We ran r²SCANh on VI$_2$ [Pbcn, No. 60] and found that its band gap calculated with the r2SCANh hybrid functional is 2.80 eV and its difference between the direct and fundamental band gaps (r2SCANh) is 0.06 eV.
We ran r²SCANh on FeAu$_2$(CN)$_4$ [C2/m, No. 12] and found that its band gap calculated with the r2SCANh hybrid functional is 1.41 eV and its difference between the direct and fundamental band gaps (r2SCANh) is 0.13 eV.
When MnTiI4 [P2/m] is calculated with r²SCANh, the band gap calculated with the r2SCANh hybrid functional is 1.95 eV and the difference between the direct and fundamental band gaps (r2SCANh) is 0.20 eV.
We ran r²SCANh on CsTiI$_3$ [P6$_3$/mmc, No. 194] and found that its band gap calculated with the r2SCANh hybrid functional is 1.93 eV and its difference between the direct and fundamental band gaps (r2SCANh) is 0.01 eV.
We ran r²SCANh on Li$_2$CoSiO$_4$ [P1, No. 1] and found that its band gap calculated with the r2SCANh hybrid functional is 3.86 eV and its difference between the direct and fundamental band gaps (r2SCANh) is 0.00 eV.
When Ba3Y2Fe3O12 [P1] is calculated with r²SCANh, the band gap calculated with the r2SCANh hybrid functional is 1.79 eV and the difference between the direct and fundamental band gaps (r2SCANh) is 0.00 eV.
When LaMnPO [P4/nmm, No. 129] is calculated with r²SCANh, the band gap calculated with the r2SCANh hybrid functional is 1.77 eV and the difference between the direct and fundamental band gaps (r2SCANh) is 0.06 eV. In experiments on LaMnPO (P4/nmm), the band gap is 1.0 eV (295 K, infrared transmission).
When K$_2$TcI$_6$ [Fm$\bar{3}$m, No. 225] is calculated with r²SCANh, the band gap calculated with the r2SCANh hybrid functional is 1.65 eV and the difference between the direct and fundamental band gaps (r2SCANh) is 0.00 eV.
When Sr$_2$MnO$_4$F$_2$·H$_2$O [P$\bar{4}$2$_1$m, No. 113] is calculated with r²SCANh, the band gap calculated with the r2SCANh hybrid functional is 1.44 eV and the difference between the direct and fundamental band gaps (r2SCANh) is 0.08 eV.
When Na$_2$CuNiO$_4$ [P$\bar{1}$, No. 2] is calculated with r²SCANh, the band gap calculated with the r2SCANh hybrid functional is 1.44 eV.
When Na$_2$NiFeO$_4$ [C2/m, No. 12] is calculated with r²SCANh, the band gap calculated with the r2SCANh hybrid functional is 1.17 eV and the difference between the direct and fundamental band gaps (r2SCANh) is 0.42 eV.
When KVF$_3$ [I4/mcm, No. 140] is calculated with r²SCANh, the band gap calculated with the r2SCANh hybrid functional is 3.46 eV.
When rhombohedral Cr$_2$S$_3$ is calculated with r²SCANh, the band gap calculated with the r2SCANh hybrid functional is 1.35 eV and the difference between the direct and fundamental band gaps (r2SCANh) is 0.05 eV. Experiment gives it a band gap of 0.98 eV (powder, UV-Vis absorption).
When Fe$_2$VO$_5$ [C2/c, No. 15] is calculated with r²SCANh, the band gap calculated with the r2SCANh hybrid functional is 0.75 eV.
We ran r²SCANh on NaCuF$_3$ [Ibam, No. 72] and found that its band gap calculated with the r2SCANh hybrid functional is 3.19 eV and its difference between the direct and fundamental band gaps (r2SCANh) is 0.06 eV.
When Mn2As2O7 [C2/m] is calculated with r²SCANh, the band gap calculated with the r2SCANh hybrid functional is 2.97 eV and the difference between the direct and fundamental band gaps (r2SCANh) is 0.00 eV.
When CsNbI$_3$ [P$\bar{6}$m2, No. 187] is calculated with r²SCANh, the band gap calculated with the r2SCANh hybrid functional is 2.20 eV and the difference between the direct and fundamental band gaps (r2SCANh) is 0.22 eV.
When NaMnTiBr6 [P312] is calculated with r²SCANh, the band gap calculated with the r2SCANh hybrid functional is 1.91 eV and the difference between the direct and fundamental band gaps (r2SCANh) is 0.00 eV.
When Mn$_2$O$_3$ [C2/c, No. 15] is calculated with r²SCANh, the band gap calculated with the r2SCANh hybrid functional is 1.83 eV and the difference between the direct and fundamental band gaps (r2SCANh) is 0.10 eV. Experiment gives Mn2O3 (ζ, perovskite, P-1) a band gap of 0.45 eV (direct).
We ran r²SCANh on Co3O4 [Fd-3m] and found that its band gap calculated with the r2SCANh hybrid functional is 2.64 eV and its difference between the direct and fundamental band gaps (r2SCANh) is 0.06 eV.
We ran r²SCANh on perovskite RbCuF$_3$ [I4/mcm, No. 140] and found that its band gap calculated with the r2SCANh hybrid functional is 3.40 eV and its difference between the direct and fundamental band gaps (r2SCANh) is 0.10 eV.
We ran r²SCANh on Cs$_2$CrI$_4$ [Cmce, No. 64] and found that its band gap calculated with the r2SCANh hybrid functional is 1.46 eV and its difference between the direct and fundamental band gaps (r2SCANh) is 0.05 eV.
We ran r²SCANh on KCoO$_2$ [I$\bar{4}$2d, No. 122] and found that its band gap calculated with the r2SCANh hybrid functional is 1.80 eV and its difference between the direct and fundamental band gaps (r2SCANh) is 0.00 eV.
We ran r²SCANh on Li$_2$MnCrO$_4$ [C2/m, No. 12] and found that its band gap calculated with the r2SCANh hybrid functional is 2.06 eV and its difference between the direct and fundamental band gaps (r2SCANh) is 0.02 eV.